According to DFT-PBEsol, Cd2Zn2S3Se in #35 (+2.4% strain applied along the [010] axis) has a lowest q = 0 optical phonon frequency ν_opt (minus sign if imaginary) of 51.99 cm⁻¹.
At the optB88-vdW level, Ca3BrCl5 in #38 shows a cell volume per atom of 24.3 Å³/atom.
According to DFT-r2SCAN, Zr3Ta6BC2 in #12 has a bulk modulus B0 of 179 GPa.
At the DFT-r2SCAN level, Sn7C in Cm shows a lowest q = 0 optical phonon frequency ν_opt (minus sign if imaginary) of 24.28 cm⁻¹.
According to DFT-HSE06, anti-B-sesquioxide-type trimagnesium dinitride has a cell volume per atom of 11.5 Å³/atom.
According to PET-MAD-S 1.6+D3(BJ) (machine-learned potential), RbLi2F3 in #139 has a bulk modulus B0 of 54 GPa.
At the DFT-r2SCAN level, Ba3TiSn2O9 in #164 shows an E_form of -2.78 eV per atom.
At the DFT-r2SCAN level, Ta2V3Nb in #166 shows an E_form of -0.05 eV per atom.
At the DFT-r2SCAN level, Co2ZnSn in #225 (+0.8% (110) biaxial strain) (remark: without LO-TO splitting) shows a highest optical phonon frequency at Γ of 230 cm⁻¹.
According to MACE-MPA-0 (machine-learned potential), BaLaCuO4 in #107 has a cell volume per atom of 14.7 Å³/atom.
As measured, MgS (Fm-3m) has a volume of 17.61 Å³/atom (diffraction). At the PET-OMat-S (machine-learned potential) level, rock-salt MgS in Fm-3m shows a cell volume per atom of 17.8 Å³/atom.
According to r2SCAN+rVV10, Pb2SnSTe2 in #44 has a cell volume per atom of 30.7 Å³/atom.
At the DFT (LDA) level, CsRbK2O4 in C2 (remark: doubtful: it includes the strain energy of another functional's geometry) shows a ΔE_mix vs. C2/c CsKO2 and C2/c RbKO2 of 1.767 meV per atom.
According to r2SCAN+D3(BJ), Sr2H3Br in #164 has a computed band-gap energy of 2.60 eV.
According to DFT-r2SCAN, stannite-type CuZn2GaSe4 has a computed band-gap energy of 1.04 eV.
At the DFT-r2SCAN level, AgCuZnSiSe4 in #82 (-1% (100) biaxial strain) shows a lowest q = 0 optical phonon frequency ν_opt (minus sign if imaginary) of 46.03 cm⁻¹.
According to DFT-PBEsol, SnPb2SiO8 in #71 has an E_form of -1.45 eV per atom.
At the DFT-PBEsol level, TiSi3C4 in #156 (+2.4% strain applied along the [1-100] axis) shows a strain energy Es of 7.112 meV per atom and a tension-positive uniaxial stress of 8.782 GPa.
At the DFT-r2SCAN level, BaIrGe in #129 shows a C33 of 25.28 GPa, a C44 of 5.74 GPa, a VRH Poisson's ratio of 0.245, a longitudinal acoustic velocity (polycrystalline average) of 2.716 km/s, an isotropic aggregate VS of 1.579 km/s and a Debye temperature from elastic constants of 168.8 K.
According to DFT-r2SCAN, LiNbO3-type ZnSnO3 in R3c (+3% uniaxial strain along [1-100]) has an average strain perpendicular to the loading direction of -0.962 %.
According to DFT-PBEsol, Cs4Na4PoTe3 in #107 has a directional harmonic mean hole mass ⟨1/mh*⟩⁻¹ of 0.820 m_e, a G_Hill of 7.56 GPa, an E_VRH of 19.57 GPa, a frequency of the highest optical mode at Γ in the computed cell of 176.9 cm⁻¹, a ΔE_mix vs. P4/nmm CsNaPo and P4/nmm CsNaTe of 1.151 meV per atom and a VRH Poisson's ratio of 0.294.
According to DFT-HSE06, NbReMo2Se8 in #25 (+3% (010) biaxial strain) has a computed band-gap energy of 0.00 eV.
According to DFT-r2SCAN, Pt2CdCu in P4/mmm has an E_form of -0.28 eV per atom.
At the MACE-MPA-0 (machine-learned potential) level, In2SnI4 in #12 shows an E_form of -0.63 eV per atom.